1. Y₃SbS₂ (space group #71): BEEF-vdW (remark: doubtful: it includes the strain energy of another functional's geometry) enthalpy of formation -1.69 eV/atom
2. TiZnNi₆ (space group #65): PBEsol DOS within ~0.2 eV of EF 1.231 states/eV per atom, GH 79.38 GPa, E_Hill 210.9 GPa, VRH Poisson's ratio 0.329, isotropic aggregate VP 5.986 km/s, isotropic aggregate VS 3.024 km/s
3. ordered Mg₀.₂₅Cd₀.₂₅Zn₀.₅Te₀.₂₅Se₀.₇₅ (space group #8), +2.25% shear strain between [010] and [001]: r2SCAN lowest zone-center optical phonon frequency (negative if imaginary) 56.35 1/cm, ⟨ε∞⟩ 6.126, polarization-averaged long-wavelength refractive index 2.475
4. Cd4SSe2Te (space group I-42m): r2SCAN electron band mass 0.10 m₀
5. LaPd₂SbAs (space group #63): HISS cell volume per atom 21.0 Å^3/atom
6. TaIrAl (space group Imma): PBEsol θD^el 374.2 K
7. GaSi₅ (space group #187): BLYP computed electronic band gap 0.00 eV
8. SnSi₂ (space group #119), at 2 GPa: r2SCAN relative change in volume ΔV/V0 -2.550 %
9. Li₂Ba₂ZrS₅ (space group #12), +1% biaxial strain in the (001) plane, other dimensions held: r2SCAN lowest zone-center optical phonon frequency (negative if imaginary) -27.56 1/cm, ⟨ε∞⟩ 5.298, polarization-averaged long-wavelength refractive index 2.302
10. HgI2Br (space group P1): SCAN+rVV10 (remark: doubtful) hole effective mass mh* harmonically averaged over directions 1.814 m₀
11. MgHfPtPd (space group #216): HSE06 DOS within ~0.2 eV of EF 0.424 states/eV per atom, average Fermi velocity 7.541 10⁵ m/s
12. ordered Zn₂Ta₀.₅Nb₀.₅N₃ (space group #5): PET-OMat-S (machine-learned potential) enthalpy of formation -0.47 eV/atom
13. AgAl₃As₂Se₂ (space group #115): v2-sregTM electron band mass 0.16 m₀
14. ordered In₀.₅Ga₀.₅BN₂ (space group #160): r2SCAN (remark: doubtful) ⟨ε∞⟩ 6.192, polarization-averaged long-wavelength refractive index 2.488
15. L12 Ni₃Co: TPSS net magnetization 0.92 μB/atom; vs measured: Ni3Co (alloy, Fm-3m): saturation moment per atom 0.9625 μB (magnetic induction)
16. AgCd₂AlS₄ (space group #121): PET-OMat-S+D3(BJ) (machine-learned potential) GH 17.06 GPa, E_Hill 47.00 GPa, C11 79.08 GPa, C12 59.04 GPa, C13 56.75 GPa, C33 73.73 GPa
17. LaHgPO (space group #129): HSE06 K0 72 GPa
18. Rb2TeO4 (space group I4/mmm): PBEsol cell volume per atom 16.2 Å^3/atom
19. Ag3PSe4 (space group P-43m): AM05 K0 52 GPa
20. MnSnF₆ (space group #225): r2SCAN+SOC (remark: not the ground state) electron band mass 0.54 m₀
21. RbKCdTe₂ (space group #119): HSE06 density ρ 4.083 g/cc, average distance from each atom to its closest neighbor 3.325 Å, unit-cell edge length a 5.035 Å, lattice constant c 15.79 Å, average of the 4 shortest interatomic distances from the K site 3.122 Å
22. Mn₃PtAs (space group #115): HSE06 DOS within ~0.4 eV of EF 0.253 states/eV per atom, max. atomic spin moment ms 4.552 μ_B
23. LaTa2Ru3 (space group P4/mmm): BEEF-vdW cell volume per atom 18.3 Å^3/atom
24. Rb₂CdF₄ (space group #139), +0.8% biaxial strain in the (001) plane: r2SCAN+D3(BJ)-ATM ΔE vs. the undeformed cell 0.681 meV per atom, average in-plane stress (tensile positive) 0.694 GPa